* cubic AlLaO3, +2% biaxial strain in the (111) plane: DFT-r2SCAN calculated minimum vertical band gap 3.944 eV [measured: unstrained AlLaO3 (R-3c): band gap 5.6 eV (single crystal, optical measurement)]
* O6SnSrTi2 (P4/mmm, tetragonal): DFT-PBEsol ΔEf -2.80 eV per atom